compound, space group, case, method, remark, result, expt.
BaLaRuO4, I4mm, -, DFT-HSE06, -, formation energy from the elements -2.38 eV/atom, -
SbSeCl, C2/m, ε_biax = +2% in the (100) plane, r2SCAN+D3(BJ), -, lowest zone-center optical phonon frequency (negative if imaginary) -40.64 cm-1, -
cinnabar (HgS), P3221, ε_biax = -1.6% in the (11-20) plane, PET-MAD-S 1.6+D3(BJ) (machine-learned potential), without LO-TO splitting, highest optical phonon frequency at Γ 339 cm-1, unstrained HgS (P3121): highest zone-centre phonon 342 cm⁻¹ (Raman and infrared spectroscopy)
MgNb2O6, C2/m, -, PBEsol+U, doubtful, m_e* 1.58 m_e, -
AgBGeO4, I-4, -, MS-PBEl, -, computed min. direct gap 2.406 eV, -
Ag2HgSnSTe3, Cm, under an applied pressure of 6 GPa, CAM-B3LYP+SOC, -, computed min. direct gap 2.873 eV, -
Cd4SSe3, Pmn21, -, DFT-HSE06, without LO-TO splitting, highest optical phonon frequency at Γ 265 cm-1, -
Ti3V3Al2C4, P-3m1, on the lattice of Ti3Ta3Al2C4, DFT-PBEsol, -, average DOS within approximately ±0.4 eV of the Fermi level 0.480 states/eV per atom, -
CaAuHg3, I4mm, same cell size and shape as CaAuZn3, DFT-PBEsol, without LO-TO splitting, highest optical phonon frequency at Γ 268 cm-1, -
HgPtCl6, C2/m, uniaxial strain ∥ [001]: +1.5%, r2SCAN+D3(BJ), -, lowest zone-center optical phonon frequency (negative if imaginary) 48.12 cm-1, -
CsKCd2OSe2, Cm, -, DFT-PBEsol, -, hole conductivity effective mass (directional harmonic mean) 0.608 m_e; Hill-averaged shear modulus G_H 12.61 GPa; Young's modulus (Voigt–Reuss–Hill average) 32.00 GPa; highest Γ-point phonon frequency of the simulation cell 553.7 cm-1; ΔH_mix relative to Cs2Cd2OSe2 (C2/m) and K2Cd2OSe2 (C2/m) 6.214 meV per atom; Poisson's ratio (Voigt–Reuss–Hill average) 0.269, -
TiMoSSe3, P3m1, ε_biax = +1.6% in the (0001) plane, r2SCAN+D3(BJ), -, "average DOS within approximately ±0.2 eV of the Fermi level 0.370 states/eV per atom; strain energy E_s 6.715 meV per atom; average in-plane normal stress (+ tensile, − compressive) 3.172 GPa", -